r²SCAN+rVV10 predicts that an atomically thin sheet of Pt3SSe5 in No. 8 (1 layer) (remark: doubtful) has an electron affinity of 4.35 eV.
r2SCAN meta-GGA predicts that CaMgSnPBr3 in No. 47 has a volume of 27.7 Å³ per atom.
DFT (PBEsol) gives a neutral Zn-on-Mg antisite defect (ZnMg) in ordered Mg0.5Zn0.5O in No. 31 (under +2% of biaxial strain in the (001) plane ({0001} on the underlying hexagonal axes), 32-atom cell) a mean outward shift of the defect site's first shell of neighbours of 0.009 Å and a largest shift of a host atom of 0.036 Å.
MACE-MPA-0 (machine-learned potential) gives Sc3HfZr2FeTe2 in No. 6 a shear modulus (Hill average) of 37.24 GPa, a Young's modulus (Hill average) of 96.01 GPa, a highest zone-centre vibration of the computed cell of 200.2 cm⁻¹, an energy of mixing from Sc3Zr3FeTe2 and Sc3Hf3FeTe2 in the Amm2 structure of -11.60 meV/atom, a Poisson's ratio (Hill average) of 0.289 and a longitudinal speed of sound in a polycrystal of 4.259 km/s.
DFT (PBEsol) predicts that Pt3Sn in No. 166 has a volume of 16.1 Å³ per atom. Measurements on Pt3Sn (Pm-3m) find a volume of 16.00 Å³/atom (diffraction).
revPBE+D3(BJ) predicts that Ga2CS(11-20) in No. 160 (10.5 Å film) has an electron affinity of 3.87 eV.
DFT (PBEsol) predicts that Al5GaN6 in No. 157 has a lowest optical phonon at the zone centre (negative if imaginary) of 200.8 cm⁻¹, a mean electronic relative permittivity of 4.748, a long-wavelength refractive index (mean over directions) of 2.179 and a birefringence (extraordinary less ordinary index) of 0.048.
r2SCAN meta-GGA predicts that Fe5Ni3B4 in No. 6 has a net moment of 1.07 μB per atom.
PBE+D3(BJ) gives ordered Sn0.5Si0.5O2 in No. 30 (remark: doubtful: it includes the strain energy of another functional's geometry) an energy of mixing from SnO2 and SiO2 in the Pbcn structure of 100.3 meV/atom.
DFT (PBEsol) predicts that titanium diarsenide in No. 58 has a volume of 16.7 Å³ per atom.
PBE+D3(BJ) predicts that an atomically thin sheet of WMo2Re2S10 in No. 8 (2 layers) has a mean distance to the nearest neighbour of 2.381 Å, a height between the outermost atoms of 9.270 Å and a mean spacing of the layers of 6.016 Å.
PBE+D3(BJ) gives SbP2 in No. 11 a lattice constant a of 4.128 Å, a lattice constant b of 3.762 Å, a lattice constant c of 7.807 Å, a density of 5.168 g/cm³, a mean distance to the nearest neighbour of 2.407 Å and a β of the conventional cell of 103.1 °.
r2SCAN meta-GGA predicts that CoNiSi2 in Pmm2 (remark: doubtful: it includes the strain energy of another functional's geometry) has an energy of formation of -0.37 eV per atom.
r2SCAN meta-GGA predicts that anti-CdCl2-type cesium monoxide(11-20) (6.2 Å film) has an ionization potential of 2.31 eV.
DFT (PBEsol) predicts that Hg substituting for In (HgIn) in hafnium indium carbide MAX phase (1 in 8) has a lattice constant a of 3.283 Å, a lattice constant c of 14.71 Å, a mean distance from the doped site to its 12 nearest neighbours of 3.191 Å and a change in volume per atom of -0.138 %.
DFT (PBEsol) predicts that Hf3Ge2 in No. 127 has an energy of formation of -0.77 eV per atom.
HSE06@PBE gives yttrium orthoniobate(001) in No. 13 (10.5 Å film) a calculated band gap of 5.53 eV. When bulk YNbO4 (C2/c) is measured, the band gap is 4.1 eV (powder, absorption edge and luminescence excitation).
DFT (PBE) predicts that ordered Sn0.25Si0.75(010) in No. 42 (19.2 Å film, hydrogen-capped) has a calculated smallest direct gap of 0.504 eV.
r2SCAN meta-GGA predicts that Ga2AlInS6 in R3 has a mean electron mass of 0.14 electron masses.
vdW-DF-cx predicts that LaY3O4I4 in No. 107 has a volume of 23.9 Å³ per atom.
PBE+D4 predicts that a neutral Bi vacancy (next to 3 Bi and 3 Se) in laitakarite (Bi4Se3) in R-3m (under +0.8% of biaxial strain in the (0001) plane, 28-atom cell) has a calculated gap between filled and empty levels of 0.000 eV.
r2SCAN meta-GGA gives the (100) surface of HfO2 in Pca21 (10.4 Å film) an ionization potential of 7.42 eV.
DFT-LDA gives an atomically thin sheet of ordered MoS1.5Se0.5 in No. 10 (2 layers) a calculated band gap of 1.15 eV. When MoS1.5Se0.5 (alloy, P63/mmc) is measured, the optical gap is 1.79 eV (1 layer, photoluminescence).
DFT (PBE) gives a neutral missing Mg atom (VMg) (site 1 of 2) in ordered Mg0.25Zn0.75O in No. 8 (32-atom cell, from the pure elements) a defect formation energy of 7.85 eV.
DFT (PBEsol) gives the (11-20) surface of In5P3As2 in R3m (4.2 Å film) an electron affinity of 3.64 eV.
DFT-LDA predicts that NiAg(11-20) in No. 187 (5.4 Å film) has a calculated band gap of 0.00 eV.
DFT (PBEsol) gives PtCuAl3 in No. 156 (under +2% of biaxial strain in the (0001) plane) a density of states within about 0.4 eV of the Fermi level of 0.245 states/eV per atom.
DFT (PBE) predicts that rocksalt titanium mononitride(110) (7.5 Å film) has a mean distance to the nearest neighbour of 2.026 Å, a distance between the film's outermost nuclei of 5.932 Å and a shortest distance between two atoms of 1.982 Å.
PBEsol+D3(BJ) gives InGa2AsSb2(11-20) in No. 156 (8.8 Å film) a calculated band gap of 0.74 eV.
DFT (PBEsol) gives Ni3Fe(100) in No. 139 (5.2 Å film) a work function of 4.85 eV.
optB88-vdW predicts that Ti5C2N3 in No. 12 (remark: doubtful: it includes the strain energy of another functional's geometry) has an energy of formation of -1.64 eV per atom.
DFT (PBEsol) predicts that the (11-20) surface of GaAlN2 in P3m1 (6.3 Å film) has a surface energy of 2.10 J/m².